Simulation summary

r2SCAN meta-GGA predicts that Bi(Ge) in Ca₃GeO [Imma, No. 74] (on 1 of 6 sublattice sites) has a lattice parameter a of 6.673 angstrom, a b lattice parameter of 9.460 angstrom, a unit-cell edge length c of 6.687 angstrom, a doped-site bond distance d_avg, averaged over the 12 nearest neighbours of 3.409 angstrom and a relative change in volume per atom of 1.197 %.
PBE+D3(BJ) predicts that Hf3ZrSe8 [P-3m1] has a lattice parameter a of 3.719 angstrom and a unit-cell edge length c of 24.28 angstrom.
r2SCAN meta-GGA gives N substituting for O in CsO [Immm] (1 in 16) a lattice parameter a of 4.381 angstrom, a b lattice parameter of 6.440 angstrom, a unit-cell edge length c of 7.551 angstrom, a mean separation between the doped site and its nearest neighbour (NN) of 1.374 angstrom and a relative change in volume per atom of 0.768 %.
r2SCAN meta-GGA predicts that Bi(Te) (6-fold site) in Sn₂GeSeTe₂ [P3m1, No. 156] (25% Bi doping) has a lattice parameter a of 4.255 angstrom, a unit-cell edge length c of 11.34 angstrom, a doped-site bond distance d_avg, averaged over the 6 nearest neighbours of 3.186 angstrom and a relative change in volume per atom of -0.447 %.
GGA-PBEsol gives O(N) (site 4 of 4) in α-Ge₃N₄ (on 1 of 16 sublattice sites) a lattice parameter a of 8.309 angstrom, a unit-cell edge length c of 6.040 angstrom, a doped-site bond distance d_avg, averaged over the 3 nearest neighbours of 1.926 angstrom and a relative change in volume per atom of 2.087 %.
GGA-PBE predicts that TaMoN₂ [P3̄m1, No. 164] has a lattice parameter a of 5.793 angstrom and a unit-cell edge length c of 5.775 angstrom.
PBE+D3(BJ) gives CdI2-type MgI₂ [P3̄m1, No. 164] a lattice parameter a of 4.121 angstrom and a unit-cell edge length c of 6.826 angstrom. In experiments on it, a = 4.148, c = 6.894 Å (hexagonal).
GGA-PBE predicts that InAlPSb [P3m1] has a lattice parameter a of 4.253 angstrom and a unit-cell edge length c of 7.135 angstrom.
GGA-PBEsol predicts that CaCu5-type LaNi₅ [P6/mmm, No. 191] has a lattice parameter a of 4.913 angstrom, a unit-cell edge length c of 3.921 angstrom, a theoretical density of 8.760 g/cc, a mean nearest-neighbour distance of 2.489 angstrom and a mean interatomic distance between nickel and its 6 nearest neighbouring atoms of 2.427 angstrom. Experimentally, it has a = 5.012, c = 3.976 Å (diffraction) and a density of 8.3 g/cm³.
PBE+D3(BJ) gives Pt3SSe3Te2 [P3m1] a lattice parameter a of 3.846 angstrom and a unit-cell edge length c of 14.59 angstrom.
r2SCAN meta-GGA gives zinc-blende CdSe a lattice parameter a of 6.133 angstrom, a theoretical density of 5.509 g/cc, a mean nearest-neighbour distance of 2.656 angstrom and a minimum interatomic distance of 2.656 angstrom. Experiment gives it a = 6.04 Å (zincblende, 298 K) and a density of 5.66 g/cm³ (zinc blende).
GGA-PBEsol predicts that Zn(Ga) (site 2 of 2) in GaAlN₂ [P3m1, No. 156] (on 1 of 8 sublattice sites) has a lattice parameter a of 3.143 angstrom, a unit-cell edge length c of 10.24 angstrom, a doped-site bond distance d_avg, averaged over the 4 nearest neighbours of 1.990 angstrom and a relative change in volume per atom of 0.131 %.
DFT-LDA gives N(O) (site 4 of 8) in Cd₃Ga₂SnO₈ [Cm, No. 8] (6.25% N doping) a lattice parameter a of 18.02 angstrom, a b lattice parameter of 3.311 angstrom, a unit-cell edge length c of 5.902 angstrom, a doped-site bond distance d_avg, averaged over the 4 nearest neighbours of 2.074 angstrom and a relative change in volume per atom of 0.170 %.
GGA-PBE gives TiWAl6 [P4/mmm] a lattice parameter a of 3.820 angstrom and a unit-cell edge length c of 8.461 angstrom.
DFT-LDA gives MgZnO₂ [P3m1, No. 156] a lattice parameter a of 3.230 angstrom and a unit-cell edge length c of 20.30 angstrom.
GGA-PBEsol gives Bi₂O₂S [I4/mmm, No. 139] a lattice parameter a of 3.819 angstrom, a unit-cell edge length c of 11.91 angstrom, a theoretical density of 9.216 g/cc, a mean nearest-neighbour distance of 2.479 angstrom and a minimum interatomic distance of 2.302 angstrom.
GGA-PBEsol predicts that pyrite-type SnO₂ has a lattice parameter a of 5.117 angstrom.
GGA-PBE gives Ge(Si) in Ti₃C₂Si MAX phase (on 1 of 8 sublattice sites) a lattice parameter a of 3.077 angstrom, a unit-cell edge length c of 17.75 angstrom, a doped-site bond distance d_avg, averaged over the 6 nearest neighbours of 2.728 angstrom and a relative change in volume per atom of 0.301 %.
GGA-PBE predicts that Al₆AsP₂Sb₃ [Cm, No. 8] has a lattice parameter a of 7.215 angstrom, a b lattice parameter of 12.52 angstrom and a unit-cell edge length c of 7.244 angstrom.
GGA-PBE predicts that Na₆AuCuO₄ [Cmmm, No. 65] has a lattice parameter a of 13.47 angstrom, a b lattice parameter of 13.86 angstrom and a unit-cell edge length c of 4.628 angstrom.
GGA-PBEsol predicts that Hf₂TaNbC₄ [P2/m, No. 10] has a lattice parameter a of 5.529 angstrom, a b lattice parameter of 3.190 angstrom, a unit-cell edge length c of 5.546 angstrom and an angle between the a and c axes of the conventional cell of 109.4 deg.
GGA-PBE predicts that YScN₂ [P4/mmm, No. 123] has a lattice parameter a of 3.349 angstrom, a unit-cell edge length c of 4.722 angstrom, a theoretical density of 5.076 g/cc, a mean nearest-neighbour distance of 2.361 angstrom and a minimum interatomic distance of 2.361 angstrom.
GGA-PBEsol predicts that Sn substituting for Ge (site 1 of 4) in NbMoGe4 [Pmc21] (6.25% Sn) has a lattice parameter a of 3.464 angstrom, a b lattice parameter of 8.781 angstrom, a unit-cell edge length c of 6.438 angstrom, a doped-site bond distance d_avg, averaged over the 10 nearest neighbours of 2.875 angstrom and a relative change in volume per atom of 1.702 %.
GGA-PBE predicts that Ti(Zr) in ZrWC [P3m1, No. 156] (on 1 of 9 sublattice sites) has a lattice parameter a of 3.127 angstrom, a unit-cell edge length c of 5.056 angstrom, a doped-site bond distance d_avg, averaged over the 3 nearest neighbours of 2.179 angstrom and a relative change in volume per atom of -1.348 %.